compound & symmetry & system & theory & remark & E_vac − EF [eV] & experiment \\
\hline
NiAs & - & (11-20) film, about 7 Å thick, with Mn for the outermost Ni & revPBE & - & 4.61 & - \\
(001) monoclinic Ni-Cu compound NiCu surface & C2/m, No. 12 & thickness t = 8.4 Å & LDA & - & 5.01 & - \\
TiSi & - & (100) film, about 10 Å thick, with V for the outermost Si & SCAN & - & 3.96 & - \\
NiCdZnSn & P3m1 & (11-20) surface, 8.4 Å film & GGA-PBEsol & - & 4.37 & - \\
Li-Pd-Sn compound LiPd2Sn & - & thin (110)-oriented layer, approximately 9 Å thick & AM05 & - & 4.06 & - \\
MoP & P-6m2 & (11-20) surface, 6.4 Å film & GGA-PBEsol & - & 4.61 & - \\
2H-TaS2 & - & 2D form, thickness of 4 layers & LDA & - & 6.23 & TaS2 (P63/mmc): work function = 5.6 eV \\
Al-Cu compound AlCu3 & - & thin (111)-oriented layer, ~8 Å thick, outermost Al replaced by In & GGA-PBE & - & 4.38 & - \\
nickel silicide NiSi & - & thin (010)-oriented layer, approximately 8 Å thick & GGA-PBE & - & 4.97 & - \\
(110) tetragonal NiPtGeSi surface & P4mm, No. 99 & thickness t = 9.5 Å & revPBE & - & 4.54 & - \\
(001) orthorhombic S surface & Cmmm, No. 65 & thickness t = 7.7 Å & PBE+D3(BJ) & - & 4.83 & S (Fddd): work function = 5.4 eV \\
(001) cubic ReSTe surface & F-43m, No. 216 & thickness t = 15.0 Å & LDA & - & 4.94 & - \\
(101) tetragonal strontium iron arsenide SrFe2As2 surface & I4/mmm, No. 139 & thickness t = 11.1 Å & GGA-PBE & doubtful & 4.32 & - \\
(100) orthorhombic Sr-Pd-Pb compound Sr4PdPb surface & Pmn21, No. 31 & thickness t = 5.3 Å & r²SCAN & - & 2.23 & - \\
(010) orthorhombic tungsten tantalum oxide WTa3O8 surface & Cmmm, No. 65 & thickness t = 7.1 Å & GGA-PBE & - & 5.00 & - \\
(010) orthorhombic ordered Ta0.25Nb0.75Ru surface & Cmmm, No. 65 & thickness t = 6.0 Å & GGA-PBE & - & 4.42 & - \\
(111) fluorite-type In2Pt surface & - & thickness t = 18.7 Å & GGA-PBE & - & 4.04 & - \\
titanium silicide TiSi2 & - & thin (001)-oriented layer, approximately 11 Å thick & LDA & - & 3.94 & - \\
(110) cubic Co-Fe-Al compound Co2FeAl surface & Fm-3m, No. 225 & thickness t = 8.0 Å & GGA-PBEsol & - & 4.89 & - \\
(001) fcc In surface & - & thickness t = 11.7 Å & GGA-PBEsol & - & 4.07 & In (tetragonal, In type, I4/mmm): work function = 4.08 eV \\
cobalt silicide CoSi2 & - & thin (110)-oriented layer, approximately 9 Å thick & GGA-PBEsol & - & 4.93 & - \\
tetragonal WSi2 & I4/mmm & (100) surface, 9.7 Å film & WC & - & 4.96 & WSi2 (I4/mmm): work function = 4.62 eV \\
(110) orthorhombic Ni-Cu compound NiCu2 surface & Immm, No. 71 & thickness t = 10.2 Å & GGA-PBE & - & 4.95 & - \\
TiNbRu4Al2 & R-3m & (10-10) surface, 6.2 Å film & WC & - & 4.00 & - \\
RuFe & Pm-3m & (110) surface, 10.5 Å film & GGA-PBE & - & 4.83 & - \\
CoCuAl2 & Cmmm & (010) surface, 9.8 Å film & GGA-PBE & - & 4.38 & - \\
(010) orthorhombic Ta-W-Mo compound Ta2WMo2 surface & Fmmm, No. 69 & thickness t = 4.6 Å & GGA-PBEsol & - & 4.66 & - \\
(100) Th2S3-type Ti2O3 surface & Pnma, No. 62 & thickness t = 7.9 Å & GGA-PBEsol & - & 4.51 & Ti2O3 (R-3c): work function = 3.9 eV (single crystal, (10-12) face, UHV cleaved) \\
(001) tetragonal Ca-Bi compound Ca2Bi surface & I4/mmm, No. 139 & thickness t = 8.5 Å & GGA-PBE & - & 2.94 & - \\
(110) tetragonal hafnium titanium nitride HfTi2N3 surface & I4/mmm, No. 139 & thickness t = 4.3 Å & GGA-PBEsol & - & 2.48 & - \\
(100) monoclinic tantalum arsenide TaAs2 surface & C2/m, No. 12 & thickness t = 8.1 Å & HSE & - & 4.75 & - \\
ordered W0.5Mo0.5Te2 & - & 2D form & r²SCAN & - & 4.51 & - \\